## BrO2PPb in I4mm, no. 107
HSE12s results
theoretical bandgap: 1.44 eV

## ilmenite-type NaNbO3 in R-3
LDA results
theoretical bandgap: 4.08 eV
observed: NaNbO3 (Pbcm): band gap = 3.4 eV (photoconductivity)

## TiRhNiCu in Pmmm
PBEsol results
theoretical bandgap: 0.00 eV

## YLaNi4Ga2 in P-6m2
HISS+SOC results
theoretical bandgap: 0.00 eV

## CuGaSe2 in P-4m2, no. 115
HISS results
theoretical bandgap: 1.50 eV
observed: CuGaSe2 (I-42d): band gap = 1.68 eV (bulk)

## Mg3S7Zn4 in R3m, no. 160
AM05 results
theoretical bandgap: 2.33 eV

## Hf2MoP5Ta2 in P-6m2, no. 187, lattice parameters set to Ta2Nb2MoP5 values
LDA+SOC results
theoretical bandgap: 0.00 eV

## HgTa5 in P4/mmm, no. 123
HSE06 results
theoretical bandgap: 0.00 eV

## As4CdHgSr4 in Cm, no. 8, (001) in-plane biaxial strain of -1%
HSE06 results
theoretical bandgap: 0.87 eV

## AuCNS in R3m, no. 160
B1WC results
theoretical bandgap: 2.20 eV

## SrPtP in P-6m2
r²SCAN results
theoretical bandgap: 0.00 eV

## F6MgSn in Fm-3m, no. 225, under an applied pressure of 4 GPa
LC-ωPBE results
theoretical bandgap: 13.78 eV

## MgS in P42/mnm, +2% biaxial strain in the (110) plane, other dimensions held
HSE06 results
theoretical bandgap: 4.23 eV

## AlAsGaSb in Cc, no. 9
HSE06 results
theoretical bandgap: 1.62 eV

## AgCNO in P2_1/m, no. 11, (001) in-plane biaxial strain of -1%
HSE06+D3 results
theoretical bandgap: 4.49 eV

## Al3As4Ga in P3m1, no. 156
HSE06 results
theoretical bandgap: 1.98 eV
observed: Ga0.25Al0.75As (alloy, F-43m): band gap = 2.0 eV (300 K, indirect, Schottky barrier photoresponse)

## AlAs3Ga7N5 in P3m1, no. 156
HSE06 results
theoretical bandgap: 0.00 eV

## Ag2Au2SnPbO4 in C2
DD-r2SCANH results
theoretical bandgap: 1.73 eV

## Ga2HgSe4 in P-42m, no. 111
GW (G0W0@r2SCAN) results
theoretical bandgap: 1.73 eV
observed: Ga2HgSe4 (I-4): band gap = 1.95 eV (300 K, unpolarized, optical absorption)

## CaCuPtSi2 in I-4m2, no. 119, (001) in-plane biaxial strain of -1.2%
r2SCAN+SOC results
theoretical bandgap: 0.00 eV

## Mg3O8Si2Zn in P-3m1, no. 164
PBEsol results
theoretical bandgap: 4.01 eV

## delafossite CuGaO2, under an applied pressure of 2.5 GPa
PBEsol+D3 results
theoretical bandgap: 0.98 eV
observed: CuGaO2 (R-3m) at ambient pressure: band gap = 2.55 eV (powder, optical absorption)

## HfPtRuSc in F-43m, no. 216
r2SCAN+rVV10 results
theoretical bandgap: 0.00 eV

## GaN3Sc2 in I4/mmm, no. 139, (001) in-plane biaxial strain of -1%
ωB97X results
theoretical bandgap: 6.33 eV